Computed values

With r2SCAN+U+rVV10, we obtain for CsV2Br6 (space group C2/m) a density of states at the Fermi level of 0.41 per eV per atom.

Calculations on NbTcP (space group Pnma) with r²SCAN yield a main component Vzz of the EFG tensor at Nb of -4.66 ×10²¹ V/m², a Nb quadrupolar asymmetry parameter ηQ of 1, an abs(CQ) for Nb of 36.1 MHz, a frequency of the uppermost Nb NQR line of 5.50 MHz, a main component Vzz of the EFG tensor at Tc of 2.87 ×10²¹ V/m² and a Tc quadrupolar asymmetry parameter ηQ of 0.61.

Calculations on Cs3ScNp2Te6 (space group C2/m) with r2SCAN+rVV10 yield a m*_DOS (electrons) of 0.80 m_0, an effective density of states for electrons at T = 300 K of 1.8e+19 per cm³, an energy distance to the next-lowest conduction band with the same spin orientation of 0.21 eV, a ΔE from CBM to opposite-spin CBM of 0.24 eV, a hole effective mass of 0.69 m_0 and a density-of-states mass md* for holes of 0.54 m_0.

Calculations on GaAl(BO3)2 (space group R-3) with r²SCAN yield a rate of change of the band gap with pressure of 58.7 meV/GPa, a calculated band gap volume deformation potential of -12.6 eV, a calculated volume deformation potential of the minimum direct band gap of -13.0 eV and a bulk modulus B of 215 GPa.

With r2SCAN+U, we obtain for FeTiV4O12 (space group C2) a main component Vzz of the EFG tensor at Fe of 15.2 ×10²¹ V/m², a Fe quadrupolar asymmetry parameter ηQ of 0.12, a main component Vzz of the EFG tensor at Ti of 1.46 ×10²¹ V/m², a Ti quadrupolar asymmetry parameter ηQ of 0.79, an abs(CQ) for Ti of 8.71 MHz and a frequency of the uppermost Ti NQR line of 1.74 MHz.

With r²SCAN, we obtain for MgHfN2 (space group I41/amd) an abs(CQ) for Hf of 527 MHz, a frequency of the uppermost Hf NQR line of 113 MHz, a main component Vzz of the EFG tensor at N of 0.82 ×10²¹ V/m², a N quadrupolar asymmetry parameter ηQ of 0.83, an abs(CQ) for N of 0.404 MHz and a frequency of the uppermost N NQR line of 0.387 MHz.

Calculations on Y3Ag4MnS8 (space group C2/m) with r²SCAN yield an average volume of silver atoms by Bader partitioning of 19.4 Å3, an average volume of yttrium atoms by Bader partitioning of 14.3 Å3, an average volume of manganese atoms by Bader partitioning of 11.4 Å3 and an average volume of sulfur atoms by Bader partitioning of 25.4 Å3.

Calculations on Ni3PtSi4 (space group Pmm2) with r²SCAN yield an incompressibility of 186 GPa.

With r²SCAN, we obtain for TiVCP (space group P63mc) a density of states at the Fermi level of 0.21 per eV per atom.

Calculations on CoRuZnGe (space group F-43m) with r²SCAN yield a density of states at the Fermi level of 0.27 per eV per atom.

With r2SCAN+rVV10, we obtain for AgCd2GaSe2S2 (space group Pm) a reflectance at 450 nm of 24 %, a reflectance at 550 nm of 23 %, a reflectance at 633 nm of 22 % and a reflectance at 650 nm of 22 %.

With r²SCAN, we obtain for NbNiRu (space group Amm2) a density of states at the Fermi level of 0.76 per eV per atom.

Calculations on SrCaPb2Br8 (space group P2/m) with r2SCAN+rVV10 yield an abs(CQ) for Ca of 0.516 MHz, a frequency of the uppermost Ca NQR line of 0.101 MHz, a main component Vzz of the EFG tensor at Pb of -3.83 ×10²¹ V/m² and a Pb quadrupolar asymmetry parameter ηQ of 0.59.

With r²SCAN, we obtain for KEuCuH4 (space group P21/m) a net magnetic moment μ of 1.00 μB per atom.

Calculations on Ti5In2Bi (space group I4/mmm) with r²SCAN yield a shortest In–In distance of 2.97 Å, a nearest-neighbour bond length d(Ti–Bi) of 2.97 Å and a shortest Ti–Ti distance of 2.97 Å.

With r2SCAN+rVV10, we obtain for BaCd2As2S6 (space group Cmce) a c-axis hole mass mh,c of 0.76 m_0, an a-axis hole effective mass of 1.5 m_0 and an effective mass of holes in the b direction of 2.6 m_0.

With r²SCAN, we obtain for LaIrPt (space group Imma) a CIELAB lightness L* of 81, an a* coordinate in CIELAB color space of 2, a b* (CIELAB color) of 6 and a chroma (C*ab) of 6.

Calculations on RbSnVCl6 (space group P312) with r2SCAN+U+rVV10 shifted to the HSE06 gap yield a n∞ of 1.90, an optical permittivity ε_opt of 3.61, an index of refraction at 589 nm of 1.34, a long-wavelength birefringence of 0.200, a refractive-index anisotropy at 589 nm of 0.656 and a photon energy at which the direct absorption coefficient reaches 1 μm⁻¹ of 1.82 eV.

With r2SCAN+rVV10, we obtain for GaTe (space group R3m) a rate of change of the band gap with pressure of -233 meV/GPa, a calculated band gap volume deformation potential of 5.22 eV, a calculated volume deformation potential of the minimum direct band gap of 1.31 eV and a bulk modulus B of 22.4 GPa. As measured, GaTe (C2/m) has a bulk modulus of 30 GPa (lattice constants under pressure).

With r²SCAN, we obtain for Sc4Ni2CuZn (space group R-3m) a n(Sc 3d) per atom summed over filled states of 2.0, a scandium 3d band centre (filled states only, Fermi level at zero) of -1.91 eV, a n(Ni 3d) per atom summed over filled states of 8.9, a nickel 3d band centre (filled states only, Fermi level at zero) of -1.97 eV, a n(Cu 3d) per atom summed over filled states of 9.7 and a copper 3d band centre (filled states only, Fermi level at zero) of -3.48 eV.

With r²SCAN, we obtain for LiAgPtF6 (space group P-31c) a me* (∥ ab) of 8.4 m_0 and a me* along c of 2.5 m_0.

With r2SCAN+rVV10, we obtain for Fr3O4At (space group Imm2) an effective mass of electrons of 1.10 m_0.

Calculations on MnNiRhSn (space group F-43m) with r²SCAN yield an average volume of manganese atoms by Bader partitioning of 11.1 Å3, an average volume of nickel atoms by Bader partitioning of 13.2 Å3, an average volume of rhodium atoms by Bader partitioning of 18.0 Å3 and an average volume of tin atoms by Bader partitioning of 16.3 Å3.

Calculations on LaMg4Ag2 (space group P42/mnm) with r²SCAN yield an average volume of lanthanum atoms by Bader partitioning of 26.7 Å3, an average volume of magnesium atoms by Bader partitioning of 10.0 Å3 and an average volume of silver atoms by Bader partitioning of 47.1 Å3.

With r²SCAN, we obtain for MnCuAu2 (space group Fm-3m) a density of states at the Fermi level of 0.30 per eV per atom.

With r²SCAN, we obtain for Nb6Mo (space group C2/m) a main component Vzz of the EFG tensor at Mo of 0.78 ×10²¹ V/m², a Mo quadrupolar asymmetry parameter ηQ of 0.64, an abs(CQ) for Mo of 0.413 MHz and a frequency of the uppermost Mo NQR line of 0.116 MHz.

Calculations on CuAmSe2 (space group P3m1) with r²SCAN yield a Cu 3d partial density of states at the Fermi level per eV per Cu atom of 0.18, an Am 6d partial density of states at the Fermi level per eV per Am atom of 0.13, an Am 5f partial density of states at the Fermi level per eV per Am atom of 1.81 and a Se 4p partial density of states at the Fermi level per eV per Se atom of 0.33.

Calculations on pyrochlore Lu2Mn2O7 with HSE yield a magnitude of the largest Mn magnetic moment within atomic spheres of 2.70 μB.

Calculations on Hf4ZnP (space group I422) with r²SCAN yield a product of resistivity and electron mean free path along the least favourable axis of 17.5 ×10⁻¹⁶ Ω m².

With r²SCAN, we obtain for Co4As3P (space group Pm) a volume magnetization μ0M of 0.15 T and a spin polarisation P(EF) of 48 %.

With r²SCAN, we obtain for Am2O2Br (space group C2/m) a product of resistivity and electron mean free path along the least favourable axis of 681 ×10⁻¹⁶ Ω m² and a current spin polarization of 100 %.

With r2SCAN+rVV10, we obtain for HgInSeI (space group P3m1) an effective mass of electrons of 0.15 m_0.